Computed values

Calculations on hexagonal MnCo$_3$ (P6$_3$/mmc) with DFT (PBEsol) yield a density of states within about 0.2 eV of the Fermi energy of 1.595 states/eV per atom, a DOS spin polarization near E$_F$ of 44.59 %, a largest local magnetic moment (spin contribution) of 0.542 μ_B and a relative total energy (R-3m phase taken as zero) of -17.34 meV/atom. In experiments on Co0.75Mn0.25 (alloy, Fm-3m), the ordered moment is 0.6 μB (for Co, average moment).